Calculated properties

ScInBr6 in R3 was studied in r2SCAN+rVV10, where its magnetic moment equals 0.00 μB per atom.
NbCoB in Pnma was studied in r2SCAN, from the optical spectrum, where its plasma energy of the free electrons equals 3.40 eV.
Within r2SCAN+rVV10, BeCl2 in P-4m2 is found to have a volume of 19.4 Å³ per atom. As measured, BeCl2 (Ibam) has a volume of 22.58 Å³/atom (diffraction).
Within r2SCAN+rVV10, Si3As2PCl3 in P31m is found to have a calculated band gap of 2.39 eV.
Within DFT (r2SCAN), Cs2ZnSiO4 in I-4 is found to have a volume of 17.1 Å³ per atom.
TiN was studied in r2SCAN+rVV10, where its density equals 5.45 g/cm³, its cohesive energy equals 6.88 eV/atom and its states at Fermi level equals 0.40 per eV per atom. When it is measured, the density is 5.43 g/cm³ (face-centred cubic) and the cohesive energy is 6.7 eV per atom (rock-salt).
Within r2SCAN, averaged at 300 K, LuInGa2O6 in P-1 is found to have a mean hole mass of 4.71 mₑ.
Within mBJ, AgBiSBr2 in Cmcm is found to have a calculated excess of the least direct gap over the band gap in mBJ of 0.00 eV.
Within DFT-PBEsol, LaPtSi in I41md is found to have a logarithmic mean energy of the phonons that couple of 12.1 meV, a London penetration depth without defects of 92 nm, a coherence length without defects of 42 nm and a spread of the superconducting gap over the Fermi surface of 56 %.
Tl2ZnS4 in P21/m was studied in r2SCAN+rVV10, where its electron effective mass equals 0.13 electron masses.
Within DFT (r2SCAN), rocksalt SrTe is found to have a density-of-states mass of the electrons of 0.93 mₑ, an electron mass in the lightest direction of 0.367 mₑ, an electron mass in the heaviest direction of 0.367 mₑ, an electrons' distance to the next band at their edge of 2.38 eV, a density-of-states mass of the holes of 1.352 mₑ and a hole mass in the lightest direction of 0.677 mₑ.
Within vdW-DF-cx, Li2GeTeO6 in R3 is found to have a magnetic moment of 0.00 μB per atom.